Calculated properties

When orthorhombic SnPbS<sub>2</sub> in Amm2 ((001) plane strained biaxially by +1%, remaining dimensions unchanged) is calculated with HSE06, the calculated E<sub>g</sub> (direct) is 1.360 eV.
We ran evGW0@r²SCAN on InGa7Te3Se5 in P3m1 and found that its calculated energy band gap is 1.44 eV.
When BaTiP2 in R-3m is calculated with OFR2, the formation energy is -1.05 eV per atom.
When cubic BiInCs<sub>2</sub>Br<sub>6</sub> in Fm-3m (ε<sub>biax</sub> = +1% in the (001) plane) is calculated with r2SCAN, the CBM effective mass is 0.18 mₑ.
We ran MS0 on trigonal MoTi<sub>5</sub> in P-3m1 (using the V<sub>5</sub>Mo cell parameters) and found that its DOS within ~0.2 eV of E<sub>F</sub> is 1.222 states/eV per atom.
When rhombohedral Pt<sub>2</sub>Ni<sub>3</sub>Co<sub>3</sub> in R3m is calculated with BEEF-vdW, the atomic volume is 12.6 Å³/atom.
When tetragonal In<sub>2</sub>AgPSe<sub>2</sub> in I-4m2 is calculated with PET-OMat-S (machine-learned potential), the bulk elastic modulus is 48 GPa.
We ran r2SCAN on trigonal ZrSrTeO<sub>6</sub> in P312 (under an applied pressure of 3 GPa) and found that its atomic volume is 14.4 Å³/atom.
When rutile SnO2 in P42/mnm (-2.25% biaxial strain in the (100) plane, other dimensions held) is calculated with PBEsol, the harmonic average of the effective mass of holes over crystal directions is 1.687 mₑ, the total energy per atom referenced to zero strain is 19.13 meV per atom and the ⟨σ<sub>∥</sub>⟩ (tension positive) is -10.93 GPa.
We ran PBEsol on rhombohedral CuRbF<sub>6</sub> in R-3 and found that its formation energy is -1.43 eV per atom.
When Al2PAs in R3m is calculated with G0W0+BSE, the n(589 nm) with excitonic effects is 3.185.
We ran r²SCAN+D3(BJ)-ATM on rhombohedral RuY in R-3m and found that its atomic volume is 20.1 Å³/atom.
When orthorhombic Pt<sub>3</sub>Pd<sub>3</sub>Cr<sub>2</sub> in Fmmm (spin-paired calculation) is calculated with LDA, the DOS within ~0.4 eV of E<sub>F</sub> is 1.769 states/eV per atom.
When C20H8S2 in P21/c (at 2 GPa) is calculated with HSE06+D3, the calculated energy band gap is 2.48 eV.
We ran PBEsol on GaAlAs2 in Pmm2 and found that its formation energy is -0.37 eV per atom.
When A-type Y2O3 in P-3m1 (-3.6% uniaxial strain along [1-100], other dimensions held) is calculated with PBEsol0, the calculated energy band gap is 6.56 eV. When unstrained Y2O3 (cubic, Ia-3) is measured, the band gap is 5.6 eV.
When trigonal PbMg<sub>4</sub>SiO<sub>8</sub> in P3m1 is calculated with PBEsol, the atomic volume is 11.6 Å³/atom.
When monoclinic Nb<sub>2</sub>TiWO<sub>8</sub> in Cm is calculated with r2SCAN, the crystal density is 5.885 g/cc, the mean nearest-neighbor separation is 1.904 Å, the a-axis lattice constant is 12.76 Å, the b-axis length is 3.893 Å, the cell parameter along the c axis is 6.655 Å and the conventional unit cell angle β is 111.4 deg.
We ran LDA on rhombohedral Hg<sub>2</sub>Mg<sub>2</sub>S<sub>3</sub>Se in R3m and found that its CBM effective mass is 0.06 mₑ.
We ran r²SCAN+D3(BJ) on monoclinic InSbSe<sub>4</sub> in P2/m and found that its DOS within ~0.4 eV of E<sub>F</sub> is 0.505 states/eV per atom.
When monoclinic FeZrMgGe<sub>2</sub> in C2/m is calculated with MACE-MPA-0 (machine-learned potential), the polycrystalline shear modulus in the Voigt-Reuss-Hill approximation is 44.97 GPa, the modulus of elasticity (Hill average) is 118.4 GPa, the Poisson's ratio ν<sub>H</sub> in the Hill approximation is 0.316, the isotropic aggregate V<sub>P</sub> is 5.184 km s⁻¹, the shear sound speed (polycrystalline) is 2.688 km s⁻¹ and the elastic Debye temperature θ<sub>D</sub> is 349.1 K.
We ran AM05 on monoclinic Si<sub>2</sub>GeC<sub>3</sub> in Cm (remark: doubtful: it includes the strain energy of another functional's geometry) and found that its total energy minus that of the Cm configuration in which 50% of pairs are unlike is 13.57 meV per atom.
We ran r2SCAN on monoclinic In<sub>6</sub>AgNi<sub>2</sub>Pd in Pm and found that its DOS within ~0.2 eV of E<sub>F</sub> is 0.248 states/eV per atom.
We ran HSE06 on cubic Ni<sub>4</sub>RhTa in F-43m (ε<sub>biax</sub> = -2% in the (111) plane) and found that its atomic volume is 11.6 Å³/atom.
When tetragonal AlPt<sub>2</sub>Mg in P4/mmm is calculated with HSE06, the DOS within ~0.2 eV of E<sub>F</sub> is 0.214 states/eV per atom and the avg. Fermi velocity v<sub>F</sub> is 9.537 10⁵ m/s.
When rhombohedral CuPd in R-3m (under an applied pressure of 9 GPa) is calculated with r2SCAN, the calculated energy band gap is 0.00 eV. In experiments on CuPd (Pm-3m) at ambient pressure, the band gap is 0 eV (metallic, no gap).
We ran M08-HX on tetragonal hafnium germanate in I-4m2 and found that its calculated E<sub>g</sub> (direct) is 8.931 eV.
When tetragonal Bi<sub>2</sub>AuAgSr<sub>2</sub> in P-4m2 (-1% uniaxial deformation along [100]) is calculated with HSE06, the total energy per atom referenced to zero strain is 0.455 meV per atom and the uniaxial stress σ (positive in tension) is -0.486 GPa.
When orthorhombic V<sub>2</sub>Ti<sub>2</sub>CN<sub>3</sub> in Cmmm is calculated with MACE-MPA-0 (machine-learned potential) (remark: without LO-TO splitting), the highest Γ-point phonon frequency is 627 1/cm.
We ran PBEsol on ZrIrCo in Imma (-1.5% biaxial strain in the (010) plane) and found that its DOS within ~0.2 eV of E<sub>F</sub> is 1.116 states/eV per atom, its total energy per atom referenced to zero strain is 9.968 meV per atom and its ⟨σ<sub>∥</sub>⟩ (tension positive) is -7.236 GPa.
When orthorhombic VMgO<sub>3</sub> in Cmcm (ε<sub>biax</sub> = -1% in the (010) plane) is calculated with LDA+U (remark: doubtful), the CBM effective mass is 2.49 mₑ.
When orthorhombic Co<sub>6</sub>FeMn in Cmmm is calculated with MEAM (force field), the atomic volume is 11.3 Å³/atom.